Q: What does RPBE give for rhombohedral bismuth(III) iodide (remark: it relaxed far from the starting structure)?
A: The mean atomic volume is 61 A^3/atom.
Experimentally, it has a volume of 42.23 Å³/atom (diffraction).

Task: estimate the RPBE result for OsNaO3 [Pnma].
Answer: E_f -1.1 eV atom⁻¹

Task: estimate the r2SCANh result for CdCeCsSe3 [Cmcm].
Answer: mean atomic volume 34 A^3/atom
In the lab, it shows a volume of 32.91 Å³/atom (153 K, diffraction).

Task: estimate the r2SCAN0 result for molybdenum(III) sulfide [P21/m].
Answer: computed E_g 0.0 eV

Task: estimate the RPBE result for TiCu3LiS4 [P-43m].
Answer: mean atomic volume 19 A^3/atom

Task: estimate the mTASK result for cotunnite (PbCl2) [Pnma] (on the r2SCAN+rVV10 structure).
Answer: computed E_g 6.0 eV
In experiments on PbCl2 (Pnma), the band gap is 4.86 eV (probably a direct gap, at an unstated temperature, from optical spectra, on microcrystals embedded in NaCl).

Q: What does vdW-DF-cx give for L12 SnPd3?
A: The unit-cell edge length a is 3.982 Å.
Measurements on it find a = 3.968 Å (297 K, X-ray diffraction).

Q: What does r2SCAN0 give for rock-salt NaCl [Fm-3m]?
A: The high-frequency dielectric constant is 2.34.
Experimentally, NaCl (Fm-3m) has an electronic permittivity of 2.25 (cubic).